Simulation summary

crystal & symmetry & system & functional & remark & result & measured \\
\hline
Hf2ZrSSe5 & P3m1 & uniaxially strained by +1% along [0001] & r2SCAN+rVV10 & - & min. optical phonon freq. at Γ (imag. as negative) 16.96 cm⁻¹ & - \\
Ag3Li3PAs & P3m1 & uniaxially strained by +0.5% along [0001] & PBEsol & - & atomic volume 16 Å^3/atom & - \\
Pb3ZrTi2O9 & Pm & - & PBEsol & - & computed VBM–CBM gap 2.0 eV & - \\
Pb2CGe & P-4m2 & +2.25% shear strain between [001] and [100] & PET-OMat-S (machine-learned potential) & - & strain-induced change in total energy 1.066 meV per atom; shearing stress (τ) 0.588 GPa & - \\
PdTiSi2 & Pmc21 & - & PBE & - & mean density of states in a window of roughly ±0.4 eV centred on EF 0.537 states/eV per atom & - \\
AlB3N3As & P3m1 & 1 GPa & GFN1-xTB (tight binding) & - & mean density of states in a window of roughly ±0.2 eV centred on EF 0.267 states/eV per atom & - \\
alpha-GeTe & R3m & at 1.5 GPa & PBE0 & - & computed VBM–CBM gap 1.1 eV & GeTe (distorted rock salt, R3m) at ambient pressure: band gap = 0.6 eV \\
BiRuO3 & R3m & - & PBEsol & - & lattice constant a 5.737 Å; length of lattice vector c 6.603 Å; mass per unit volume 9.479 g cm⁻³; mean nearest-neighbor separation 2.047 Å & - \\
AlNbHfC & P-6m2 & - & SevenNet-l3i5 (machine-learned potential) & - & transverse sound velocity vt of the polycrystalline aggregate 2.868 km/s; Debye temperature derived from elastic moduli 379.7 K & - \\
PbGeSSe & P4/mmm & - & SevenNet-l3i5 (machine-learned potential) & - & atomic volume 25 Å^3/atom & - \\
NbTi3C4 & P-43m & uniaxially strained by +2% along [110] & PBE & - & mean density of states in a window of roughly ±0.2 eV centred on EF 0.402 states/eV per atom & - \\
InBPAs & R3m & - & revPBE & without LO-TO splitting & highest Γ-point phonon frequency 690 cm⁻¹ & - \\